First-principles data

When Cd2HgTe3 (No. 119) (under biaxial strain of -0.8% in the (001) plane) is calculated with HSE06@PBE (remark: doubtful: the k-mesh, or the interpolation on it, may be too coarse), the calculated lowest direct bandgap is 0.927 eV.
We ran PET-OMAD-S (machine-learned potential) on SnGeO4 (No. 119) (+2.4% axial strain in the [001] direction) (remark: without LO-TO splitting) and found that its ω_max(Γ) is 791 cm^-1.
When La2LuScO6 (No. 8) is calculated with PBE, the enthalpy of formation is -3.48 eV per atom.
We ran r²SCAN on AgAu4Pd (No. 187) (at 6 GPa) and found that its calculated electronic band gap is 0.00 eV.
We ran PBE+D3(BJ) on Sn3S2Se4 (No. 164) (P-3m1 ordering, 33% unlike pairs) and found that its density ρ is 5.558 g/cm^3, its ⟨dNN⟩ is 2.668 angstrom, its lattice parameter a is 3.778 angstrom and its unit-cell edge length c is 17.79 angstrom.
We ran PBEsol on Na2Cd3Se4 (No. 215) and found that its lowest optical-branch frequency at the BZ center (negative for an imaginary mode) is 47.56 cm^-1.
We ran MACE-MPA-0 (machine-learned potential) on orthorhombic potassium niobate (relaxed from Pm) and found that its total energy with respect to the R3m structure is 0.01 meV atom⁻¹.
We ran PBE on CaMnSe3 (I4/m) (remark: not the ground state) and found that its density ρ is 4.914 g/cm^3, its ⟨dNN⟩ is 2.630 angstrom, its lattice parameter a is 6.307 angstrom, its unit-cell edge length c is 11.28 angstrom and its Se-site bond length averaged over the 2 nearest neighbours is 2.543 angstrom.
We ran PW91 on ZrMoS4 (No. 187) (uniaxial strain ∥ [0001]: +1.6%, transverse dimensions constant) (remark: doubtful) and found that its average DOS within approximately ±0.2 eV of the Fermi level is 0.154 states/eV per atom.
When Ti3InN4 (Pm-3m) is calculated with PBE (remark: without LO-TO splitting), the ω_max(Γ) is 619 cm^-1.
When ferroelectric LiNbO3 (R3c) (+2.4% biaxial strain in the (11-20) plane) is calculated with PET-MAD-S 1.6 (machine-learned potential), the V/N is 10.9 Å³ per atom. In experiments on unstrained LiNbO3 (R3c), the volume is 10.62 Å³/atom (293 K, diffraction).
When ZnNiSb2 (No. 164) (in the AuNiSb2 lattice) is calculated with PBE, the ⟨dNN⟩ is 2.687 angstrom and the Zn-site bond length averaged over the 8 nearest neighbours is 2.866 angstrom.
When Mn3CdZn2 (No. 65) is calculated with PBEsol, the net magnetic moment μ is 1.49 Bohr magnetons per atom.
We ran MACE-MPA-0+D3(BJ) (machine-learned potential) on Ga3AsSb2 (No. 119) (+1.2% axial strain in the [001] direction) and found that its lowest optical-branch frequency at the BZ center (negative for an imaginary mode) is 53.70 cm^-1.
We ran PBE on an ultrathin sheet of hafnium trisulfide and found that its calculated lowest direct bandgap is 1.220 eV.
We ran r2SCAN+rVV10 on W3MoSSe7 (No. 156) (under biaxial strain of -1% in the (0001) plane) and found that its calculated electronic band gap is 1.00 eV.